Calculated properties

GeSi3O8 (C2/m) (-1% biaxial strain in the (100) plane) was studied in PBEsol, where its electron effective mass m* equals 0.46 m₀.
Within vdW-DF-cx, SbGaSe₂Te (Cm, #8) (-1.5% (100) biaxial strain, out-of-plane dimension fixed) is found to have an electronic density of states near the Fermi level (within about 0.2 eV) of 0.317 states/eV per atom.
WZ InAs was studied in PET-OMat-S (machine-learned potential) (remark: without LO-TO splitting), where its ω_max(Γ) equals 199 cm⁻¹. Experiment gives InAs (P63mc) a highest zone-centre phonon of 217.2 cm⁻¹ (nanostructure, 78 K, Raman scattering).
Within PBE+U, NaMn₃Ru₄O₁₂ (sodium manganese ruthenium oxide) (Im3̄, #204) is found to have a total magnetic moment per atom of 0.30 Bohr magnetons per atom.
TaAg (P4/nmm) (+1.5% shear strain between [110] and [001]) was studied in r2SCAN, where its mean nearest-neighbour distance equals 2.779 Å, its shortest Ta nearest-neighbour distance equals 2.774 Å and its maximum first-shell bond length around tantalum equals 3.402 Å.
Within PBE+D3(BJ), VWSe₂Te₂ (P3m1, #156) (at the lattice parameters of NbWSe₂Te₂) is found to have a total magnetic moment per atom of 0.14 Bohr magnetons per atom.
Ge3Sb4 (Fd-3m) was studied in PBE, where its ρ equals 5.692 g/cm^3, its mean nearest-neighbour distance equals 2.747 Å, its lattice parameter along the a axis equals 11.80 Å and its Sb-site bond length averaged over the 4 nearest neighbours equals 2.828 Å.
Within PBEsol, beta-InGaO₃ (-0.8% biaxial strain parallel to (001)) is found to have an average volume per atom of 12.3 Å3/atom. Measurements on unstrained InGaO3 (P63/mmc) find a volume of 11.42 Å³/atom (diffraction).
In₂O₃ (indium oxide) (C2/m, #12) (+1% biaxial strain parallel to (100)) was studied in r2SCAN, where its electron effective mass m* equals 0.18 m₀. As measured, unstrained In2O3 (Ia-3) has an electron mass of 0.3 m_e (density-of-states).
Within LDA, the Mn-Au-Ni-In compound MnAuNiIn (P4₂/mmc, #131) is found to have an electronic density of states near the Fermi level (within about 0.4 eV) of 0.800 states/eV per atom, a degree of spin polarisation around E_F of -51.42 % and a maximum site-projected spin moment of 3.425 μ_B.
Within HSE06, MnTe (manganese telluride) (P6₃/mmc, #194) is found to have a maximum site-projected spin moment of 4.296 μ_B. Experimentally, it has an ordered moment of 4.62 μB (for Mn, at 2 K, by neutron diffraction, on a single crystal).
Within PBEsol, AlZrCN (P4/mmm, #123) (-0.75% biaxial strain parallel to (001)) (remark: without LO-TO splitting) is found to have an ω_max(Γ) of 603 cm⁻¹.